DFT results

With DFT-PBEsol, we obtain for L21 Co2MnSi (lattice parameters set to Co2MnGa values) a c12 of 156.2 GPa, a c44 of 138.1 GPa, a largest on-site spin moment of 2.975 μB, a νH of 0.279, a speed of sound (longitudinal, polycrystalline) of 6.789 km/s and a polycrystalline shear wave velocity of 3.760 km/s. When unstrained Co2MnSi (L21, Fm-3m) is measured, the ordered moment is 3.6 μB (for Mn). Calculations on cubic Ni [No. 225] with DFT (LDA) yield a c12 of 229.4 GPa, a c44 of 172.9 GPa and a largest on-site spin moment of 0.615 μB. As measured, Ni (Fm-3m) has a C12 of 147.3 GPa (fcc), a C44 of 124.7 GPa (fcc) and an ordered moment of 0.6 μB (fcc, for Ni, 0 K, neutron diffraction). Calculations on infinite-layer CaFeO2 [No. 123] with WC yield a c12 of 98.11 GPa, a c13 of 51.05 GPa, a c33 of 171.9 GPa, a c44 of 59.52 GPa, a largest on-site spin moment of 2.873 μB and a νH of 0.226. Calculations on Heusler TiCo2Mn [Fm-3m] with DFT-r2SCAN (remark: doubtful) yield a c12 of 119.0 GPa, a c44 of 119.9 GPa, a largest on-site spin moment of 3.418 μB, a νH of 0.257, a speed of sound (longitudinal, polycrystalline) of 6.326 km/s and a polycrystalline shear wave velocity of 3.620 km/s. Calculations on tau-MnAl [P4/mmm] with DFT (LDA) yield a c12 of 57.28 GPa, a c13 of 122.0 GPa, a c33 of 167.2 GPa, a c44 of 141.1 GPa and a largest on-site spin moment of 2.410 μB. In the lab, MnAl (τ, P4/mmm) shows an ordered moment of 1.94 μB (for Mn). Calculations on bcc Fe [Im-3m] with DFT-r2SCAN yield a c12 of 152.2 GPa, a c44 of 94.29 GPa, a largest on-site spin moment of 2.675 μB, a νH of 0.339, a speed of sound (longitudinal, polycrystalline) of 5.720 km/s and a polycrystalline shear wave velocity of 2.823 km/s. Experiment gives Fe (Im-3m) a C12 of 146 GPa (single crystal, derived from measured Young's and shear moduli), a C44 of 117 GPa (bcc), an ordered moment of 2.175 μB (α, for Fe, 300 K, spin moment), a Poisson's ratio of 0.28 (α, 293 K), a longitudinal speed of sound of 5.952 km/s and a transverse speed of sound of 3230 m/s (from measured elastic properties). Calculations on fcc Co with DFT-PBEsol yield a c12 of 196.0 GPa, a c44 of 160.3 GPa, a largest on-site spin moment of 1.607 μB, a νH of 0.298, a speed of sound (longitudinal, polycrystalline) of 6.445 km/s and a polycrystalline shear wave velocity of 3.459 km/s. In experiments on it, the C12 is 160 GPa (298 K), the C44 is 92 GPa (298 K) and the Poisson's ratio is 0.337 (β (fcc), 298 K). In experiments on Co (P63/mmc), the longitudinal speed of sound is 5.732 km/s and the transverse speed of sound is 3000 m/s. In experiments on Co (cubic close-packed (fcc), nanocrystalline, Fm-3m), the ordered moment is 1.8 μB (film, 21.6 nm, for Co, 300 K, SQUID magnetometry). With DFT-PBEsol, we obtain for B1 CrN (remark: not the ground state) a c12 of 95.31 GPa, a c44 of 66.24 GPa, a largest on-site spin moment of 1.847 μB, a νH of 0.298, a speed of sound (longitudinal, polycrystalline) of 7.210 km/s and a polycrystalline shear wave velocity of 3.869 km/s. Measurements on it find an ordered moment of 2.4 μB (for Cr, in the orthorhombic phase below the Néel point, by neutron diffraction). Measurements on CrN (Fm-3m) find a Poisson's ratio of 0.22 (film). With DFT (LDA), we obtain for cubic NiO [No. 216] a c12 of 185.5 GPa, a c44 of 34.26 GPa, a largest on-site spin moment of 0.960 μB and a νH of 0.456. Experimentally, NiO (rock salt, Fm-3m) has an ordered moment of 2 μB (for Ni). Experimentally, NiO (trigonal, R-3m) has a Poisson's ratio of 0.278 (single crystal, 296 K, Hill average from single-crystal constants, ultrasonic pulse). With PBE+D3(BJ), we obtain for AgRu3 [Pm-3m] a c12 of 188.6 GPa, a c44 of 143.0 GPa, a largest on-site spin moment of 0.521 μB, a νH of 0.294, a speed of sound (longitudinal, polycrystalline) of 5.848 km/s and a polycrystalline shear wave velocity of 3.161 km/s. Calculations on B2 TiAu with DFT-PBE yield a c12 of 126.7 GPa, a c44 of 66.73 GPa, a largest on-site spin moment of 0.725 μB and a νH of 0.384. When TiAu (orthorhombic Pmma) is measured, the ordered moment is 0.15 μB (for Ti, neutron diffraction). Calculations on cubic OsMnCoSi [No. 216] with DFT-PBEsol yield a c12 of 226.0 GPa, a c44 of 142.8 GPa, a largest on-site spin moment of 2.749 μB, a νH of 0.326, a speed of sound (longitudinal, polycrystalline) of 5.985 km/s and a polycrystalline shear wave velocity of 3.038 km/s.